DFT results

compound; symmetry; case; method; remark; result; measured
Ba3NbSn2O9; P-3m1; -; SevenNet-0 (machine-learned potential); -; "VRH shear modulus G 69.73 GPa; Young's modulus (Voigt–Reuss–Hill average) 171.3 GPa; C11 197.6 GPa; C12 58.81 GPa; C13 60.09 GPa; C33 194.1 GPa"; -
BaAgSn; P63/mmc; -; MACE-MPA-0 (machine-learned potential); -; "VRH shear modulus G 14.61 GPa; Young's modulus (Voigt–Reuss–Hill average) 36.50 GPa; C11 51.79 GPa; C12 20.98 GPa; C13 17.10 GPa; C33 23.80 GPa"; -
CdZnMg2Te4; I-4; -; MACE-MPA-0 (machine-learned potential); -; cell volume per atom 33.8 Å3/atom; -
YNa2KCl6; R3; -; PET-OMAD-S (machine-learned potential); -; "C44 8.12 GPa; ν_VRH 0.332; longitudinal sound velocity vl (polycrystalline) 3.478 km/s; transverse wave speed cT in a polycrystalline solid 1.744 km/s; elastic Debye temperature θD 192.2 K"; -
CaMg2Cu2; I4/mmm; -; r2SCAN; -; "lattice parameter a 4.193 Å; cell parameter along the c axis 11.62 Å; calculated density 3.506 g/cc; ⟨dNN⟩ 2.671 Å"; -
powellite (MoCaO4); -; +1% biaxial strain in the (110) plane; r2SCAN; without LO-TO splitting; ω_max(Γ) 892 cm⁻¹; unstrained MoCaO4 (I41/a): highest zone-centre phonon = 877 cm⁻¹ (Raman spectroscopy)
VSe2; P6_3/mmc; on the lattice of VS2; r2SCAN+D3(BJ); -; "average DOS within approximately ±0.2 eV of the Fermi level 0.183 states/eV per atom; spin polarisation in the vicinity of the Fermi level -20.44 %; largest single-site spin moment (m_max) 0.930 μ_B"; -
PbCs2Cl5Br; I4mm; -; PET-OMat-S+D3(BJ) (machine-learned potential); -; B0 11 GPa; -
SrTiN2; P4/nmm; -; r2SCAN; -; cell volume per atom 14.6 Å3/atom; -
TiCoGe; P-62m; +2.4% biaxial strain in the (0001) plane; PBEsol; -; strain perpendicular to the (0001) plane -2.937 %; -
Sn2Si3Ge3; Cm; -; PBEsol; -; "Γ-point frequency of the computational cell's topmost phonon branch 371.8 cm⁻¹; energy of mixing ΔE_mix (reference states: SnSi3 and SnGe3, both in space group Imm2) 11.26 meV atom⁻¹"; -
Cu2GeSe3; Cmc2_1; -; PBEsol; -; "lowest ω_opt(Γ) (< 0 if imaginary) 42.57 cm⁻¹; average κL at 300 K 5.316 W/(m K); average κL at 300 K (isotopically pure) 5.389 W/(m K)"; Cu2GeSe3 (tetragonal): thermal conductivity = 2.4 W/(m K) (300 K, with excess Ge)
AgBS2; C2/c; -; evGW0@PBEsol; -; computed Eg 2.66 eV; -
Ni2Te; Cmcm; +0.5% biaxial strain in the (010) plane; rVV10; -; "average DOS within approximately ±0.2 eV of the Fermi level 1.235 states/eV per atom; E(ε) − E(0) 0.271 meV atom⁻¹; average in-plane stress (σxx + σyy)/2 (tensile > 0) 0.405 GPa"; -
TlO3Cl; R3m; -; r2SCAN; -; cell volume per atom 17.1 Å3/atom; -
Ni2LaAs2; P-3m1; on the lattice of SrNi2As2; HSE06; -; computed Eg 0.00 eV; -
Bi2Mn2Sr; P-3m1; on the lattice of CaMn2Bi2; SCAN; -; "average DOS within approximately ±0.2 eV of the Fermi level 0.318 states/eV per atom; spin polarisation in the vicinity of the Fermi level -64.25 %; largest single-site spin moment (m_max) 4.398 μ_B"; -
Al6PtNiRh4; I4/mmm; -; OFR2; doubtful: it includes the strain energy of another functional's geometry; heat of formation -0.97 eV atom⁻¹; -
Ag2Y2TeSSe2; Cm; -; r2SCAN; -; computed Eg 1.16 eV; -
Ta4ZrRh; P4/mmm; -; r2SCAN; doubtful; (ρλ)_c 13.36 10⁻¹⁶ Ω m²; -
MoTaAlC; P-6m2; -; MACE-MPA-0 (machine-learned potential); without LO-TO splitting; ω_max(Γ) 478 cm⁻¹; -
Mo2Ta8TiHf; P-1; -; PBEsol; -; "longitudinal sound velocity vl (polycrystalline) 4.287 km/s; transverse wave speed cT in a polycrystalline solid 1.998 km/s; elastic Debye temperature θD 258.6 K"; -
MoPdZn2; P4/mmm; -; PET-OMat-S (machine-learned potential); without LO-TO splitting; ω_max(Γ) 223 cm⁻¹; -
rock-salt TiC; Fm-3m; +0.75% uniaxial strain along [001]; HSE06; -; lowest ω_opt(Γ) (< 0 if imaginary) 509.4 cm⁻¹; -
rock-salt LaO; Fm-3m; -; HISS+SOC; -; "average DOS within approximately ±0.2 eV of the Fermi level 0.395 states/eV per atom; mean magnitude of the group velocity on the Fermi surface 9.179 10⁵ m/s"; -
InIrTaLi; F-43m; on the lattice of LiTaIrAl; r2SCAN; -; "⟨dNN⟩ 2.654 Å; ⟨dNN⟩ (In site, 8-fold coordination) 2.654 Å"; -
YSF; Pnma; -3% biaxial strain in the (001) plane; M08-SO; -; computed Eg 6.20 eV; -
orthorhombic HgO; -; -; evGW0@r2SCAN; -; computed direct band gap 3.246 eV; -
Heusler NbCo2Al; Fm-3m; +1.6% biaxial strain in the (001) plane, other dimensions held; WC; -; net spin moment 0.48 μ_B/atom; unstrained NbCo2Al (Fm-3m): saturation moment per atom = 0.338 μB (at 4.2 or 5 K)
Cd2GeSiAs4; I-4; -; LDA; doubtful: it includes the strain energy of another functional's geometry; heat of formation -0.06 eV atom⁻¹; -
MnCo2Al3; P4/mmm; -; AM05; -; cell volume per atom 11.6 Å3/atom; -
Pt2SSe2Te; P3m1; -; rVV10; -; cell volume per atom 23.1 Å3/atom; -